Computed values

Li2CdSiSe2Te2 (C2) by r2SCAN (remark: without LO-TO splitting) => highest Γ-point phonon frequency 419 cm⁻¹
tetradymite-type Sb₂SeTe₂ (R3̄m), [11̄00], [0001] shear strain component = +4.5% by sX-LDA (remark: doubtful: the gap is so narrow that the bands may be crossed or inverted) => calculated band gap 0.04 eV; vs measured: unstrained Sb2SeTe2 (R-3m): band gap = 0.34 eV (296 K, optical transmission)
orthorhombic BaCaCu₄Si₄ (Cmmm) by SCAN => calculated band gap 0.00 eV
Nb2Ti2CN2 (Imm2) by vdW-DF2 => E_form -1.05 eV atom⁻¹
cubic TiAuGa (F4̄3m) by LDA (remark: doubtful) => directional harmonic mean hole mass ⟨1/m_h*⟩⁻¹ 0.944 mₑ
rhombohedral Sr₂RuGa (R3m) by SevenNet-l3i5 (machine-learned potential) => stiffness matrix element C44 4.44 GPa, Poisson's ratio (Voigt–Reuss–Hill average) 0.385, longitudinal sound speed in the polycrystalline material 2.863 km s⁻¹, S-wave velocity of the polycrystalline material 1.238 km s⁻¹, θ_D from the mean sound velocity 128.4 K
tetragonal Al₄PAs₃ (P4̄m2), ε_biax = +3% in the (001) plane, all other strains zero by r2SCAN => energy relative to the unstrained structure 21.22 meV atom⁻¹, average of the two in-plane principal stresses (tension taken as positive) 4.804 GPa
monoclinic InGa₃AsSb₃ (Cm) by optB86b-vdW => density of states within about 0.2 eV of the Fermi energy 0.409 states/eV per atom